BeCu₂GeS₄ [I-4] ((001) plane strained biaxially by -1.5%) was studied in rev-vdW-DF2, where its average volume per atom equals 17.1 Å³ per atom.
Within GGA-PBEsol, RbKH₂I₄ [I422] is found to have an average volume per atom of 35.0 Å³ per atom.
CrCo₅ [Cmmm] was studied in MACE-MPA-0 (machine-learned potential), where its average volume per atom equals 10.8 Å³ per atom.
Ba₂Pb₄TiO₈ [I4/mmm] was studied in r²SCAN, where its average volume per atom equals 18.4 Å³ per atom.
Within vdW-DF3-opt1, CoIrAgAl3 [I4/mmm] is found to have an average volume per atom of 13.8 Å³ per atom.
As measured, Bi2S3 (Pnma) has a volume of 25.11 Å³/atom (diffraction). Within r²SCAN+D3(BJ), stibnite-type Bi₂S₃ is found to have an average volume per atom of 25.0 Å³ per atom.
Within GGA-PBEsol, TaNb₃As₂Sb₂ [Cm] is found to have an average volume per atom of 18.9 Å³ per atom.
In the lab, unstrained Cs3AuGe4 (Pmmn) shows a volume of 35.69 Å³/atom (diffraction). Cs₃AuGe₄ [Pmmn] ((001) plane strained biaxially by +1.2%) was studied in r²SCAN, where its average volume per atom equals 37.5 Å³ per atom.
Pt₂NiSn [P4/mmm] was studied in HSE, where its average volume per atom equals 15.0 Å³ per atom.
As measured, unstrained TaS2 (Fmm2) has a volume of 35.06 Å³/atom (diffraction). Within rev-vdW-DF2, TaS2 [R-3m] (-3% uniaxial strain along [11-20]) is found to have an average volume per atom of 19.2 Å³ per atom.
Y₂O₂Te [I4/mmm] was studied in vdW-DF-cx, where its average volume per atom equals 18.7 Å³ per atom.
Within PET-OMat-S (machine-learned potential), In₇P₂As₃Sb₂ [Cm] is found to have an average volume per atom of 30.5 Å³ per atom.
Hf₆NiPt [Pm-3] was studied in GGA-PBEsol, where its average volume per atom equals 18.6 Å³ per atom.
Within PET-OMAD-S (machine-learned potential), Ca₂AuCu₄As₃ [P-4m2] is found to have an average volume per atom of 17.2 Å³ per atom.
Ir2Tl5 [C2/c] was studied in GGA-PBEsol, where its average volume per atom equals 22.8 Å³ per atom.
SbGa₂Al₄P₇ [Imm2] was studied in r²SCAN, where its average volume per atom equals 21.7 Å³ per atom.
PdPt4Ni3 [I4/mmm] was studied in PET-OMat-S (machine-learned potential), where its average volume per atom equals 13.9 Å³ per atom.
HfMnIr₂ [Fm-3m] was studied in HSE, where its average volume per atom equals 15.9 Å³ per atom.
Mo₂CrMn [Fm-3m] was studied in SCAN, where its average volume per atom equals 13.2 Å³ per atom.
Within GGA-PBEsol, Nb₂InC MAX phase is found to have an average volume per atom of 15.5 Å³ per atom.
Within r²SCAN+D3(BJ), C₆H₈I₄Hg₂N₂ [P-1] is found to have an average volume per atom of 17.7 Å³ per atom.
Within GGA-PBEsol, Mn₄Rh₄CoIr₃Si₄ [P-43m] is found to have an average volume per atom of 12.8 Å³ per atom.
Ca₂Zn₄AlSn₃ [C222] was studied in HSEsol, where its average volume per atom equals 21.7 Å³ per atom.
Within SevenNet-l3i5 (machine-learned potential), LuAlH₄F₂ [I4/mmm] is found to have an average volume per atom of 14.1 Å³ per atom.